First-principles data

Calculations on SbIn [C2/m] with DFT (PBEsol) yield an average DOS within approximately ±0.2 eV of the Fermi level of 0.513 states/eV per atom, an isotropically averaged Drude plasma energy of 9.090 eV and a direction-averaged ρλ of 7.816 10⁻¹⁶ Ω m². Calculations on Na6SnWO8 [P2] ((001) plane strained biaxially by +2.4%) with PBE0@PBE yield a theoretical band gap of 5.0 eV. With DFT (PBE), we obtain for InAlN2 [P3m1] a density of 5.326 g cm⁻³, an average nearest-neighbor distance ⟨dNN⟩ of 1.992 Å, an a of 3.345 Å, a lattice parameter c of 16.40 Å and a shortest In–X distance (X any atom) of 2.107 Å. Experimentally, ZnS (phase not stated) has a formation enthalpy of -206 kJ/mol (298 K). With PET-OMat-S+D3(BJ) (machine-learned potential), we obtain for rock-salt zinc sulfide a heat of formation of -0.6 eV per atom. Calculations on GaAlN2 [Cm] ((001) plane strained biaxially by +2.4%) with DFT (PBE) yield a hole effective mass (harmonic mean over directions) of 0.567 mₑ, an energy difference ΔE with respect to the unstrained lattice of 13.62 meV atom⁻¹ and an average of the two in-plane principal stresses (tension taken as positive) of 7.980 GPa. With DFT (LDA), we obtain for La2YLuO6 [Pm] (remark: doubtful) a hole effective mass (harmonic mean over directions) of 4.308 mₑ. When CdS (F-43m) is measured, the volume is 24.81 Å³/atom (diffraction). Calculations on zinc-blende CdS [F-43m] with DFT (LDA) yield a volume of 24 Å³/atom. Calculations on PbSnSTe [P21/m] with DFT (PBEsol) yield a density of 7.185 g cm⁻³ and an average nearest-neighbor distance ⟨dNN⟩ of 2.940 Å. Calculations on Fe2SSe [P-6m2] (under 4 GPa) with PBE+D2 yield an average DOS within approximately ±0.2 eV of the Fermi level of 0.922 states/eV per atom and an avg. Fermi velocity vF of 2.763 10⁵ m/s. Experiment gives unstrained BaTiO3 (R3m) a volume of 12.84 Å³/atom (diffraction). Calculations on rhombohedral barium titanate ((0001) plane strained biaxially by -3%) with DFT (PBE) yield a volume of 13 Å³/atom. Calculations on VNi3N [Pm-3m] with LAK (remark: doubtful: it includes the strain energy of another functional's geometry) yield a heat of formation of 0.0 eV per atom. With DFT (PBEsol), we obtain for Ga3PAs2 [P3m1] an incompressibility of 75 GPa.